Sc3SbIn2F14 (Imm2, No. 44), under 10 GPa pressure by DFT (PBEsol) (remark: doubtful) => hole mass (harmonic mean over directions) 3.553 m_e
HfZrPt2AlBi (I-4, No. 82), uniaxially strained by +2% along [001] by DFT (r2SCAN) => hole mass (harmonic mean over directions) 0.514 m_e, energy relative to the unstrained cell 3.729 meV/atom, uniaxial stress, positive in tension 2.802 GPa
alpha-NiMoO4 (C2/m), +2.4% biaxial strain in the (001) plane by DFT (r2SCAN) => hole mass (harmonic mean over directions) 1.382 m_e, largest spin moment on one atom 1.673 μB, energy relative to the unstrained cell 8.420 meV/atom, mean in-plane stress, positive in tension 4.403 GPa [measured: unstrained NiMoO4 (C2/m): ordered moment = 1.45 μB (for Ni, 1.5 K, neutron powder diffraction)]
ScGaH4F2 (I4/mmm) by DFT (PBEsol) (remark: doubtful) => hole mass (harmonic mean over directions) 0.500 m_e
C7H5Br2NO2 (P-1, No. 2), uniaxially strained by +3% along [001] by r2SCAN+D3(BJ) => hole mass (harmonic mean over directions) 2.988 m_e
MgZn5S3Te3 (P3m1, No. 156), uniaxial strain ∥ [11-20]: +1.5%, transverse dimensions constant by DFT (LDA) (remark: doubtful: the gap is so narrow that the bands may be inverted) => hole mass (harmonic mean over directions) 0.222 m_e
YInS2 (R-3m) by DFT (r2SCAN) => hole mass (harmonic mean over directions) 0.314 m_e, shear modulus (Hill average) 25.90 GPa, Young's modulus (Hill average) 65.65 GPa, elastic constant C11 88.05 GPa, elastic constant C12 24.37 GPa
SrLa2SnO6 (R-3) by DFT (PBEsol) => hole mass (harmonic mean over directions) 1.186 m_e, shear modulus (Hill average) 47.81 GPa, Young's modulus (Hill average) 122.8 GPa, elastic constant C11 204.5 GPa, elastic constant C12 91.78 GPa
alpha-cristobalite silica, +4.5% [001]/[110] shear strain by DFT (r2SCAN) => hole mass (harmonic mean over directions) 1.887 m_e, energy relative to the unstrained cell 6.937 meV/atom, shear stress 3.412 GPa
Cd3MgZn2Se5Te (Cm, No. 8), +1.5% [100]/[010] shear strain by DFT (r2SCAN) => hole mass (harmonic mean over directions) 0.308 m_e, energy relative to the unstrained cell 0.244 meV/atom, shear stress 0.206 GPa
C6H18AlCl3N2 (Pnma), -1% uniaxial strain along [100] by r2SCAN+D3(BJ) (remark: doubtful) => hole mass (harmonic mean over directions) 2.997 m_e
Au2SiSe3 (Cmc21, No. 36) by WC => hole mass (harmonic mean over directions) 0.774 m_e